Simulation summary

r²SCAN predicts that Li6Rh2In (space group R-3m, No. 166) has a density of 4.53 g/cm³, an energy above competing phases of 55 meV/atom, a cohesive energy of 2.71 eV/atom and a states at Fermi level of 0.38 per eV per atom.
r²SCAN predicts that Mg2TaN3 (space group Cmc21) has a shear modulus of 57 GPa and a Young's modulus of 150 GPa.
r²SCAN predicts that CaAg2SnS4 (space group P-42m, No. 111) has a volume of 25.8 Å³/atom.
r²SCAN gives MgCrO4 (space group C2/m, No. 12) a theoretical band gap of 2.64 eV.
revTPSS predicts that CaIn3 (space group Pm-3m, No. 221) has a theoretical band gap of 0.00 eV.
HSE gives Au2GaBO4 (space group I-4, No. 82) a theoretical least direct gap of 0.73 eV.
r²SCAN predicts that Ba6Ca7H26 (space group C2/m, No. 12) has a net magnetic moment of 0.00 μB/atom.
r²SCAN gives the (212) surface of MnAl3 (space group P42/mnm, No. 136) a surface energy of 1.51 J/m2.
the RPA on the bulk modulus (on r2SCAN's orbitals) gives Sc6SbSe5 (space group C2/m, No. 12) a bulk modulus by the RPA of 83.7 GPa.
r2SCAN+U gives MnSnO4 (space group Cmmm, No. 65) a formation energy of -1.85 eV/atom.
HSE predicts that kyawthuite (BiSbO4) (space group C2/c, No. 15) has a theoretical least direct gap of 4.41 eV.
r²SCAN gives Zr5HgPb3 (space group P63/mcm) a volume of 22.8 Å³/atom.
r²SCAN gives Cu2MoSe4 (space group I-42m, No. 121) a formation energy of -0.43 eV/atom.
HSE gives orthorhombic CaVO3 a theoretical least direct gap of 1.70 eV.
r2SCAN+rVV10 predicts that Ca2CuZn2P3 (space group P63/mmc, No. 194) has a volume of 18.5 Å³/atom. Experiment gives it a volume of 19.04 Å³/atom (diffraction).
r²SCAN predicts that PbSiO4 (space group I-4, No. 82) has a volume of 17.9 Å³/atom.
r²SCAN gives α-quartz GeO2 a net magnetic moment of 0.00 μB/atom.
r²SCAN predicts that the (100) surface of Cu2CdGeTe2S2 (space group C2, No. 5) (remark: may be polar) has a surface energy of 0.77 J/m2.
r²SCAN gives rock-salt LaN (space group Fm-3m) a shear modulus of 72 GPa and a Young's modulus of 183 GPa.
r²SCAN gives OsGe2 (space group C2/m, No. 12) a volume of 15.7 Å³/atom.
diffusion Monte Carlo on cohesion (with LDA's fixed nodes, against r2SCAN+rVV10) gives ScAlSe3 (space group Ama2, No. 40) a correction by diffusion Monte Carlo to the cohesive energy of -0.19 eV per atom.
HSE predicts that chalcopyrite MgSnAs2 has a theoretical least direct gap of 1.30 eV and a theoretical band gap with spin-orbit coupling of 1.22 eV.
r2SCAN+rVV10 predicts that the (010) surface of Cu2ZnSiS4 (space group Pmn21, No. 31) has an ionization energy of 5.11 eV.
r2SCAN+rVV10 gives Li2ZnSiTe4 (space group I-4) a volume of 28.8 Å³/atom.